{"formula": "SrZn2(AsO4)2", "sg": "P21/c", "xc": "HSE06", "theoretical minimum direct energy gap [eV]": 5.10, "density [g/cc]": 4.18, "formation energy with respect to competing phases [meV per atom]": -36}
{"formula": "TbOF", "sg": "P21/c", "xc": "HSE06", "remark": "4f levels left out", "theoretical minimum direct energy gap [eV]": 6.66}
{"formula": "VTl₂F₅", "sg": "P4/mmm", "xc": "r2SCAN", "theoretical minimum direct energy gap [eV]": 1.22}
{"formula": "BiTeBr", "sg": "Pmmn", "experimental value": "BiTeBr (P3m1): smallest direct gap = 0.59 eV (absorption edge)", "xc": "HSE06", "theoretical minimum direct energy gap [eV]": 1.03}
{"formula": "NaC₆O₃N₃H₁₅Br", "sg": "P31c", "xc": "HSE06+D3", "theoretical minimum direct energy gap [eV]": 5.87, "density [g/cc]": 1.91, "formation energy with respect to competing phases [meV per atom]": 130}
{"formula": "CuNa₃O₂", "sg": "Ibam", "xc": "r2SCAN", "theoretical minimum direct energy gap [eV]": 1.70}
{"formula": "hexagonal In₂ZnS₄", "sg": "P3̄m1", "experimental value": "In2ZnS4 ((III)a layered polytype, R3m): density = 4.38 g/cm³; In2ZnS4 (hexagonal, P63mc): band gap = 2.5 eV (powder, 300 K, UV-Vis diffuse reflectance)", "xc": "HSE06+D3", "theoretical minimum direct energy gap [eV]": 1.12, "density [g/cc]": 4.50, "formation energy with respect to competing phases [meV per atom]": 92}
{"formula": "Bi₄GeSe₇", "sg": "P3̄m1", "xc": "HSE06", "theoretical minimum direct energy gap [eV]": 0.86}
{"formula": "SmSbO₄", "sg": "P2₁/c", "xc": "r2SCANh", "remark": "4f levels left out", "theoretical minimum direct energy gap [eV]": 4.25}
{"formula": "InRbBr₄", "sg": "Pnna", "xc": "HSE06", "theoretical minimum direct energy gap [eV]": 4.31, "density [g/cc]": 3.45, "formation energy with respect to competing phases [meV per atom]": -32}
{"formula": "GeH₃Cl", "sg": "Cmc2₁", "xc": "HSE06", "theoretical minimum direct energy gap [eV]": 6.03, "theoretical band gap including spin-orbit coupling [eV]": 5.88}
{"formula": "MnHfI6", "sg": "P-31c", "xc": "HSE06", "theoretical minimum direct energy gap [eV]": 2.86}
{"formula": "cubic In₂CdS₄", "experimental value": "smallest direct gap = 2.47 eV (300 K, photovoltaic effect), band gap = 2.3 eV (spinel)", "xc": "HSE06", "theoretical minimum direct energy gap [eV]": 2.35, "theoretical band gap including spin-orbit coupling [eV]": 2.22}
{"formula": "MgGa2SnAs4", "sg": "I-42m", "xc": "HSE06", "theoretical minimum direct energy gap [eV]": 1.17}
{"formula": "ordered LiMg₀.₅Cd₀.₅P", "sg": "I4̄2d", "xc": "HSE06", "theoretical minimum direct energy gap [eV]": 2.07, "theoretical band gap including spin-orbit coupling [eV]": 2.06}
{"formula": "MgNaSb", "sg": "P4/nmm", "xc": "HSE06", "theoretical minimum direct energy gap [eV]": 1.72}
{"formula": "SbSiTe₃", "sg": "R3̄", "experimental value": "band gap = 0.6 eV (powder, optical absorption edge)", "xc": "HSE06+D3", "theoretical minimum direct energy gap [eV]": 0.71, "theoretical band gap including spin-orbit coupling [eV]": 0.42, "density [g/cc]": 5.94, "formation energy with respect to competing phases [meV per atom]": -22}
{"formula": "Pr2SiO4(CN2)", "sg": "P-1", "xc": "HSE06", "remark": "4f levels left out", "theoretical minimum direct energy gap [eV]": 5.16}
{"formula": "Sn₃S₄", "sg": "C2/m", "xc": "HSE06", "theoretical minimum direct energy gap [eV]": 0.74, "theoretical band gap including spin-orbit coupling [eV]": 0.74}
{"formula": "RuYO₄", "sg": "P2₁/c", "xc": "HSE06", "theoretical minimum direct energy gap [eV]": 1.89}
{"formula": "Sr₄NaB₃N₆", "sg": "Im3̄m", "xc": "HSE06", "theoretical minimum direct energy gap [eV]": 4.00}
{"formula": "ZrSeS", "sg": "P3̄m1", "xc": "HSE06", "theoretical minimum direct energy gap [eV]": 1.40}
{"formula": "CrAl₃O₆", "sg": "R3", "xc": "HSE06", "theoretical minimum direct energy gap [eV]": 5.66}
{"formula": "SrMg2As2", "sg": "P-3m1", "xc": "HSE06", "theoretical minimum direct energy gap [eV]": 2.32}